Computed values

Task: estimate the HSE result for BiSnCuTe3 in P21/m, No. 11.
Answer: theoretical band gap 0.00 eV

Q: What does PBEsol+DMFT give for Co4Ta in I4/m, No. 87?
A: The theoretical band gap is 0.00 eV.

Task: estimate the HSE result for a (100)-oriented surface of Pt7MnSi2 in I4/mmm, No. 139 (film thickness 5.9 Å) (remark: not the ground state).
Answer: theoretical band gap 0.00 eV

Task: estimate the vdW-DF2 result for In2Co2YLa3 in Cm, No. 8.
Answer: theoretical band gap 0.00 eV

Task: estimate the HISS+SOC result for the (010) surface of CsNa2H2F in Immm (11.5 Å film).
Answer: theoretical band gap 4.20 eV

Task: estimate the HISS result for ordered Hg0.2Zn0.8S0.6Te0.4 in Cm, No. 8.
Answer: theoretical band gap 1.95 eV

Task: estimate the HISS result for a (100) film of FeCo4Ge (about 15 Å thick (on the ordered crystal's own axes)).
Answer: theoretical band gap 0.00 eV

Q: What does OFR2 give for Pd6BBi2 in Fm-3m, No. 225?
A: The theoretical band gap is 0.00 eV.

Task: estimate the HSE result for a (010)-oriented surface of SnSi6C in Cm, No. 8 (film thickness 5.5 Å).
Answer: theoretical band gap 0.38 eV

Task: estimate the GGA-PBEsol result for PtNi2Zr5 in P-4m2, No. 115.
Answer: theoretical band gap 0.00 eV

Task: estimate the HSE result for Ba2Mn2Al5In in I4/mmm.
Answer: theoretical band gap 0.00 eV

Task: estimate the HSE result for a (100)-oriented surface of Tl2Na3Br5 in C2/m, No. 12 (film thickness 12.6 Å).
Answer: theoretical band gap 4.34 eV

Task: estimate the r2SCAN+rVV10 result for AlAg2Y3 in P4/mmm, No. 123.
Answer: theoretical band gap 0.00 eV

Measurements on bulk Ti3Se4 (C2/m) find a band gap of 0 eV (metallic, no gap).
Task: estimate the HSE result for the (010) surface of Ti3Se4 in C2/m (6.9 Å film).
Answer: theoretical band gap 0.00 eV

Q: What does HSEsol+SOC give for a (110)-oriented surface of AlIr3V2 in P4/mmm, No. 123 (film thickness 3.9 Å)?
A: The theoretical band gap is 0.00 eV.

Q: What does GGA-PBEsol give for Nb2Cu in P4/nmm?
A: The theoretical band gap is 0.00 eV.

Task: estimate the r2SCAN+SOC result for Pt6ScMg in P4/mmm, No. 123.
Answer: theoretical band gap 0.00 eV

Task: estimate the r²SCAN result for Mn6Fe3Co2Ge in Cmmm.
Answer: theoretical band gap 0.00 eV

Task: estimate the r2SCAN-L result for AlWMo2Nb2 in Cm, No. 8.
Answer: theoretical band gap 0.00 eV

Task: estimate the HSE result for a (11-20) slab of CuSrBaGe (film thickness ~9 Å, plane indexed on the ordered lattice, Li replacing the outermost Ba atoms).
Answer: theoretical band gap 0.00 eV

Task: estimate the HSE result for a (11-20)-oriented surface of GaZnTi in P-6m2, No. 187 (film thickness 8.4 Å).
Answer: theoretical band gap 0.00 eV

Task: estimate the HSE06+D3 result for a sheet of In2TeS in R3m (2 layers).
Answer: theoretical band gap 1.26 eV

Task: estimate the HISS result for a (010) slab of Ga2PtCa (t ≈ 10 Å, outermost Ca atoms replaced with Eu).
Answer: theoretical band gap 0.00 eV

Task: estimate the HSE result for LaLi2KI6 in R3, No. 146.
Answer: theoretical band gap 4.49 eV

In the lab, GeS0.25Se0.75 (alloy, Pnma) shows a band gap of 1.27 eV (nanostructure, diffuse reflectance).
Q: What does HSE give for Ge4SSe3 in P21/m?
A: The theoretical band gap is 1.50 eV.

Q: What does DD-RSH-CAM give for GaSiP in Cm, No. 8?
A: The theoretical band gap is 1.64 eV.

Q: What does HSE give for a (10-10)-oriented surface of PbZnYb in P63mc, No. 186 (film thickness 12.2 Å)?
A: The theoretical band gap is 0.00 eV.

Task: estimate the HSE result for Zn3CdHg6S4Te6 in Pm.
Answer: theoretical band gap 0.00 eV

Q: What does r²SCAN give for Ta8Rh in I4/mmm?
A: The theoretical band gap is 0.00 eV.

Q: What does r²SCAN give for a (010)-oriented surface of Zn2SiF8 in C2/m, No. 12 (film thickness 9.7 Å)?
A: The theoretical band gap is 4.55 eV.

Q: What does HSE06+D3(BJ) give for Ir2SnO6 in C2/m, No. 12?
A: The theoretical band gap is 0.00 eV.

Q: What does DFT-LDA give for a nanosheet of BiSbS2I2 in Pmn21, No. 31 (N = 2 layers)?
A: The theoretical band gap is 1.49 eV.